DFT results

At the PBEsol+SOC level, Zr2Pd3Si (R-3m) shows a mean density of states in a window of roughly ±0.2 eV centred on EF of 1.401 states/eV per atom.

Experimentally, unstrained Ni3Sn (P63/mmc) has a band gap of 0 eV (a metal, no gap). At the r²SCAN level, hexagonal Ni3Sn (P6_3/mmc) (+1.6% biaxial strain in (0001), no Poisson relaxation) shows a calculated energy gap of 0.0 eV.